Computed values

| Formula | Symmetry | experiment | Theory | Volume [Å³/atom] |
|---|---|---|---|---|
| cubic ThYLa6 | Fm-3m | - | r2SCAN meta-GGA | 35.7 |
| Li2CuAlAs2 | P-4m2 | - | r2SCAN meta-GGA | 16.5 |
| CuSeS | P213 | - | r2SCAN meta-GGA | 17.7 |
| tetragonal Bi2Pd | I4/mcm | Bi2Pd (I4/mmm): volume = 24.46 Å³/atom (diffraction) | r2SCAN meta-GGA | 24.5 |
| Y3Ni4B4C3 | I4/mmm | volume = 11.59 Å³/atom (diffraction) | r²SCAN+rVV10 | 11.4 |
| hexagonal Pd3Ba4Si5 | P-6m2 | - | r2SCAN meta-GGA | 25.9 |
| tetragonal Ni4Ti3Sb4 | I-42m | - | r2SCAN meta-GGA | 18.2 |
| Zn4In3N5F2 | I-4m2 | - | r²SCAN+rVV10 | 13.8 |
| hexagonal PdLaSb | P6_3mc | - | DFT (PBEsol) | 24.4 |
| CaPd2Al2 | P4/nmm | - | DFT (PBEsol) | 18.6 |
| tetragonal Hg2SrNa | P4/nmm | - | r2SCAN meta-GGA | 28.4 |
| MoPo2Se2 | P-6m2 | - | r²SCAN+rVV10 | 26.8 |
| hexagonal GaZr2 | P6_3/mmc | GaZr2 (I4/mcm): volume = 20.39 Å³/atom (diffraction) | r2SCAN meta-GGA | 19.9 |
| orthorhombic TiO3H2 | Ima2 | - | r²SCAN+D4 | 8.6 |
| B2 PdBe | Pm-3m | volume = 11.13 Å³/atom (diffraction) | r2SCAN meta-GGA | 11.1 |
| MgOsIr2 | Imm2 | - | r2SCAN meta-GGA | 14.4 |